Task: estimate the v2-sregTM result for Sc4CSeS2 (F222).
Answer: density of states N(E) averaged over approximately E$_F$ ± 0.4 eV 0.373 states/eV per atom

Q: What does PBEsol give for Ti$_6$ZnSn (P4/mmm) (-1% uniaxial strain along [001])?
A: The atomic volume is 16.4 Å3/atom.

Q: What does HSE06 give for Ca4Ni4Al (C2/m)?
A: The formation energy per atom is -0.20 eV/atom.

Task: estimate the r²SCAN result for UNiGa (P-62m) (remark: doubtful).
Answer: atomic volume 17.3 Å3/atom
In experiments on it, the volume is 17.32 Å³/atom (diffraction).

Q: What does vdW-DF-cx give for ZrTiPt$_2$Si$_2$ (P$\bar{4}$m2)?
A: The m$_e$* is 0.50 m0.

Task: estimate the LDA result for trichloromethane (P6$_3$) (at 3 GPa).
Answer: calculated E$_g$^dir 4.624 eV

Task: estimate the r²SCAN result for Cu$_2$Co$_8$In$_5$Ga (I4/mmm).
Answer: calculated electronic band gap 0.00 eV

Q: What does MACE-MPA-0 (machine-learned potential) give for Ta$_5$VAg$_2$ (P$\bar{4}$m2) (remark: without LO-TO splitting)?
A: The highest optical phonon frequency at Γ is 121 cm-1.

Task: estimate the SevenNet-0 (machine-learned potential) result for NaCl-type yttrium monoselenide (at 1.5 GPa) (remark: without LO-TO splitting).
Answer: highest optical phonon frequency at Γ 190 cm-1

Q: What does AM05 give for HgZn$_5$S$_5$Se (P3m1) (-1.6% uniaxial strain along [0001])?
A: The calculated electronic band gap is 1.05 eV.

Task: estimate the r²SCAN result for Y$_2$PdPb (P2$_1$/m).
Answer: calculated electronic band gap 0.00 eV

Task: estimate the LDA (VWN) result for TiRhCu$_2$ (I4/mmm) (-1.5% uniaxial strain along [100]).
Answer: density of states N(E) averaged over approximately E$_F$ ± 0.2 eV 0.411 states/eV per atom and Fermi velocity averaged over the Fermi surface 3.832 10⁵ m/s

Q: What does Stillinger-Weber (force field) give for HgZn$_7$S$_7$Se (P3m1) (remark: without LO-TO splitting)?
A: The highest optical phonon frequency at Γ is 467 cm-1.

Q: What does PBEsol give for HfMn$_2$Ga$_5$ (I4/mmm) (no spin)?
A: The density of states N(E) averaged over approximately E$_F$ ± 0.4 eV is 1.092 states/eV per atom and the energy difference ΔE with respect to the ferromagnetically initialised state is 457.0 meV per Mn atom.

Q: What does revPBE0 give for InGaAl5P7 (R3m, No. 160) (biaxial ε_∥ = +2%, (0001) plane)?
A: The calculated E$_g$^dir is 2.894 eV, the strain energy E$_s$ is 9.777 meV atom⁻¹ and the average in-plane stress (tensile positive) is 3.557 GPa.

Task: estimate the PET-OMAD-S (machine-learned potential) result for Ga$_5$Al$_3$AsSb$_7$ (Pmm2) (remark: without LO-TO splitting).
Answer: highest optical phonon frequency at Γ 331 cm-1